HSE06 run on Ag₂ZnSiSe₄ (Pc) finished: theoretical VBM–CBM gap = 2.12 eV
HSE06 run on BaCuSiTe₃ (Pc) finished: theoretical VBM–CBM gap = 2.27 eV [experiment: BaCuSiTe3 (monoclinic): band gap = 1.65 eV]
HSE06+D3 run on Cd₂Zn₂TeSe₃ (C2) finished: theoretical VBM–CBM gap = 1.85 eV
HSE06 run on Sr2ZnGe2O7 (P-421m) finished: theoretical VBM–CBM gap = 5.04 eV [experiment: band gap = 4.31 eV (powder, 295 K, diffuse reflectance)]